Computed values

We ran LDA on RhSn2 in I4/mcm and found that its atomic volume is 18.9 A^3/atom. In experiments on it, the volume is 19.37 Å³/atom (diffraction).
We ran PBEsol on orthorhombic AgRhPbS4 in Imma, #74 and found that its atomic volume is 20.7 A^3/atom.
We ran LDA on orthorhombic Ge2N2O in Cmc21, #36 ([010] axis strained uniaxially by -1%) and found that its atomic volume is 13.5 A^3/atom. Measurements on unstrained Ge2N2O (Cmc21) find a volume of 13.68 Å³/atom (diffraction).
When hexagonal Zr6NiInGa in P-6, #174 is calculated with OFR2, the atomic volume is 20.3 A^3/atom.
When tetragonal VPd in P4/mmm, #123 is calculated with optB86b-vdW, the atomic volume is 13.8 A^3/atom.
We ran PBEsol on orthorhombic P4Se3O4 in Amm2, #38 and found that its atomic volume is 18.9 A^3/atom.
We ran r2SCAN on tetragonal NiCo2Pt in P4/mmm, #123 and found that its atomic volume is 12.0 A^3/atom.
We ran PET-MAD-S 1.6 (machine-learned potential) on orthorhombic Zr2AgAl in Cmmm, #65 and found that its atomic volume is 19.4 A^3/atom.
We ran PBEsol on orthorhombic K2AgSb in Cmcm, #63 and found that its atomic volume is 33.1 A^3/atom. When K2AgSb (C2221) is measured, the volume is 33.97 Å³/atom (diffraction).
We ran r2SCAN+rVV10 on trigonal SrPbSO6 in P312, #149 and found that its atomic volume is 13.3 A^3/atom.
When Cs2SnCl4Br2 in I4/mmm is calculated with PBEsol+D3(BJ)-ATM, the atomic volume is 29.9 A^3/atom.
We ran PBEsol on rhombohedral ordered Cd0.75Zn0.25S0.75Se0.25 in R3m, #160 and found that its atomic volume is 24.0 A^3/atom.
We ran Stillinger-Weber (force field) on CdTe and found that its atomic volume is 34.0 A^3/atom. In experiments on CdTe (F-43m), the volume is 34.01 Å³/atom (diffraction).
When Zr2InAl in P4/mmm (-0.5% biaxial strain in the (100) plane) is calculated with HISS, the atomic volume is 20.3 A^3/atom.
We ran PET-MAD-S 1.6 (machine-learned potential) on cubic MgScPtZn in F-43m, #216 and found that its atomic volume is 16.9 A^3/atom.
When hexagonal RuZn2Al6 in P-62m, #189 is calculated with PET-OMat-S (machine-learned potential), the atomic volume is 15.6 A^3/atom.
When tetragonal ordered PbSe0.5S0.5 in P4mm, #99 is calculated with rev-vdW-DF2, the atomic volume is 28.8 A^3/atom.
When rhombohedral ordered Ga0.5Al0.5N in R-3m, #166 is calculated with r2SCAN, the atomic volume is 8.8 A^3/atom.
We ran r2SCAN on tetragonal TaNi in P4/nmm, #129 ((001) in-plane biaxial strain of +0.75%) and found that its atomic volume is 14.4 A^3/atom.
When PTeSe in C2/m is calculated with PET-OMAD-S (machine-learned potential), the atomic volume is 23.2 A^3/atom.
We ran MACE-MPA-0 (machine-learned potential) on orthorhombic Ti3Ru in Cmcm, #63 and found that its atomic volume is 15.6 A^3/atom.
When hexagonal LuTe in P-6m2, #187 is calculated with PBEsol, the atomic volume is 26.7 A^3/atom. Measurements on LuTe (Fm-3m) find a volume of 26.48 Å³/atom (diffraction).
We ran HSE06 on orthorhombic ScNbO4 in Cmc21, #36 ((001) in-plane biaxial strain of +0.8%) and found that its atomic volume is 12.8 A^3/atom.
We ran WC on Mg3GeSe4 in I-42m and found that its atomic volume is 27.3 A^3/atom.